Calculated properties

Ag$_2$I$_5$Rb$_3$ (Immm) / hybrid DFT (HSE06) / calculated electronic band gap 3.2 eV
NbS$_8$Ta$_2$V (Pmm2) / HSE03 / calculated electronic band gap 0.0 eV
Pd$_3$Pt$_3$Ta$_4$ (Cmmm) / DFT-PBEsol / calculated electronic band gap 0.0 eV
L10 FeNi, +1.5% biaxial strain in the (110) plane, other dimensions held / hybrid DFT (HSE06) (remark: doubtful: it relaxed to a cell whose proportions differ from the given one's by over 8%) / calculated electronic band gap 0.0 eV
CuGaZr (P$\bar{6}$m2) / SCAN / calculated electronic band gap 0.0 eV
S$_2$Se$_4$Zr$_3$ (P3m1) / CAM-B3LYP / calculated electronic band gap 3.5 eV
SZr (P4/nmm), -1.6% biaxial strain in the (110) plane / DFT-PBEsol / calculated electronic band gap 0.0 eV [expt.: unstrained SZr (NaCl type, Fm-3m): band gap = 0 eV (a metal, no gap)]
AsNbZr (I4/mmm), +1.6% biaxial strain in the (001) plane, other dimensions held / hybrid DFT (HSE06) / calculated electronic band gap 0.0 eV
N$_5$NbTa$_2$V$_2$ (P3m1) / hybrid DFT (HSE06) / calculated electronic band gap 0.0 eV
AlCoNbNi (F$\bar{4}$3m), +2% uniaxial strain along [111] / hybrid DFT (HSE06) / calculated electronic band gap 0.0 eV
ordered Sn$_{0.25}$Ge$_{0.5}$Si$_{0.25}$Se$_2$ (P$\bar{4}$) / HISS / calculated electronic band gap 3.1 eV
As$_2$O$_2$Sr$_2$Te$_3$ (C2/m) / DD-r²SCANH+SOC / calculated electronic band gap 0.7 eV
O$_4$ScV (Cmcm) / DD-PBE0 / calculated electronic band gap 5.3 eV [expt.: O4ScV (I41/amd): optical gap = 3.49 eV (77 K, lowest band of the luminescence excitation spectrum)]
Al$_2$CaS$_4$ (P$\bar{4}$2m) / MS2 / calculated electronic band gap 3.1 eV [expt.: Al2CaS4 (Fddd): band gap = 4.63 eV (single crystal, 300 K, optical energy gap)]
C$_2$Hf$_3$N$_2$Ta (Cmmm), on the lattice of Hf3ZrC2N2 / HISS+SOC / calculated electronic band gap 0.0 eV
zincblende CdSe (F$\bar{4}$3m), +2% biaxial strain in the (110) plane / PBE0 / calculated electronic band gap 1.7 eV [expt.: unstrained CdSe (zinc blende, F-43m): band gap = 1.71 eV]
SnGe3SeTe3 (Pm) / hybrid DFT (HSE06) / calculated electronic band gap 0.7 eV
tau-AlMn (P4/mmm) / PBEsol+DMFT / calculated electronic band gap 0.0 eV
Ba4SbICl4 (Cm), +1% uniaxial strain along [010] / TPSSh / calculated electronic band gap 2.3 eV
Bi$_2$Se$_2$Te (C2/m) / HSE06+D3(BJ) / calculated electronic band gap 1.0 eV [expt.: Bi2Se2Te (alloy, R-3m): band gap = 0.25 eV (ARPES at 10-80 K)]
Al3B2As5 (Imm2) / r²SCANh / calculated electronic band gap 1.5 eV
ordered InTe$_{0.5}$Se$_{0.5}$ (Cm) / HSE06+D3 / calculated electronic band gap 1.1 eV
Ag$_4$Al$_3$ (Immm), +2% biaxial strain in the (001) plane / hybrid DFT (HSE06) / calculated electronic band gap 0.0 eV
BaMgOPo (P63mc) / r²SCAN+rVV10 / calculated electronic band gap 2.4 eV